crystal, symmetry, case, method, result, experiment
tetragonal LaSb₂O₄I, P4/mmm, -, B3LYP+SOC, theoretical min. direct gap 1.497 eV, -
SnSi7, Amm2, +1.5% uniaxial strain along [001], B3PW91, theoretical min. direct gap 1.468 eV, -
tetragonal Sr₄AsBiO, I4mm, same cell size and shape as Sr₄PBiO, HISS, theoretical min. direct gap 1.980 eV, -
tetragonal AuIn₄AlTe₈, P4̄2m, -, AM05, theoretical min. direct gap 0.324 eV, -
triclinic Be₂Zn₄Se₄STe, P1, -, SCAN+rVV10, theoretical min. direct gap 2.114 eV, -
tetragonal Cd₃SnTe₄, I4̄2m, -, HSE06 hybrid DFT, theoretical min. direct gap 2.010 eV, -
Ba3P2O2Se6, P-3m1, -, HSE03, theoretical min. direct gap 1.758 eV, -
Sc2S3, Pnma, -, vdW-DF3-opt2, theoretical min. direct gap 0.244 eV, Sc2S3 (Fddd): band gap = 2.8 eV
Ruddlesden-Popper strontium orthotitanate, -, (110) plane strained biaxially by +1%, DSH, theoretical min. direct gap 4.912 eV, -
tetragonal Al₇P₂As₂Sb₃, I4̄m2, -, evGW@r2SCAN, theoretical min. direct gap 1.685 eV, -
orthorhombic Be₂ZnSSe₂, Cmc2₁, -, PBE0, theoretical min. direct gap 5.084 eV, -
orthorhombic Al₂NP, Pmc2₁, -, SCAN, theoretical min. direct gap 1.148 eV, -
triclinic CuInGeTe₃Se, P1, -, HSE06 hybrid DFT, theoretical min. direct gap 1.274 eV; hole conductivity effective mass (directional harmonic mean) 0.262 m_e, -
BeSnP2, I-42d, -, HSE03, theoretical min. direct gap 1.602 eV, -
cubic ZrAuAl, F4̄3m, "ε_biax = +2% in the (001) plane, all other strains zero", HSE06 hybrid DFT, theoretical min. direct gap 0.781 eV, -
trigonal ZrSiC₂, P3m1, -, HSE06 hybrid DFT, theoretical min. direct gap 1.474 eV, -
tetragonal LuGe₂TaO₈, I4̄, -, HSE06 hybrid DFT, theoretical min. direct gap 5.222 eV, -
zinc oxide (ZnO), -, "ε_biax = +1.6% in the (112̄0) plane, all other strains zero", HSE06 hybrid DFT, theoretical min. direct gap 2.233 eV, "unstrained ZnO (adamantine, P63mc): band gap = 3.3 eV (300 K)"
rhombohedral LiYSSe, R3m, -, HISS, theoretical min. direct gap 4.225 eV; hole conductivity effective mass (directional harmonic mean) 0.814 m_e; shear modulus (VRH average) 26.07 GPa; Young's modulus (Voigt–Reuss–Hill average) 66.32 GPa; elastic stiffness c11 110.4 GPa; elastic stiffness c12 32.93 GPa, -
trigonal HfTi₂GeC₄, P3m1, same cell size and shape as HfTi₂SiC₄, r2SCAN50, theoretical min. direct gap 3.868 eV, -
orthorhombic Ga₅AlN₆, Cmmm, (001) plane strained biaxially by +2%, r2SCAN meta-GGA, theoretical min. direct gap 1.532 eV, -
tetragonal BeSiP₂, I4̄2d, -, r2SCAN meta-GGA, theoretical min. direct gap 1.474 eV, -
tetragonal GeSi₇, P4̄m2, "ε_biax = +4.5% in the (001) plane, all other strains zero", PBEsol0, theoretical min. direct gap 1.604 eV, -
orthorhombic Mg₂CdSe₂Te, Cmc2₁, uniaxial [100] strain of -2%, HSE06 hybrid DFT, theoretical min. direct gap 2.715 eV, -
trigonal SrCaNI, P3̄m1, (0001) plane strained biaxially by -0.5%, PBE0+SOC, theoretical min. direct gap 3.714 eV, -
Fr2NbSeI5, I4mm, -, revM06, theoretical min. direct gap 3.256 eV, -
MgTe, Fm-3m, +0.5% biaxial strain in the (001) plane, r2SCANh, theoretical min. direct gap 3.272 eV, unstrained MgTe (F-43m): band gap = 3.6 eV
GaAlB2Sb4, Amm2, -, HISS+SOC, theoretical min. direct gap 0.533 eV, -
Cs2PbZn2Se3S, Cm, -, HSE06 hybrid DFT, theoretical min. direct gap 2.359 eV, -
Mg2ZnCdSe4, Cm, +1% biaxial strain in the (010) plane, HISS, theoretical min. direct gap 2.900 eV, -
GaAl2P2As, P3m1, at 2 GPa, WC, theoretical min. direct gap 1.617 eV, -
trigonal CaBi₂O₆, P3̄1m, (0001) plane strained biaxially by +1%, HSE06 hybrid DFT, "theoretical min. direct gap 2.858 eV; E_strain 2.329 meV per atom; average in-plane normal stress (+ tensile, − compressive) 2.525 GPa", -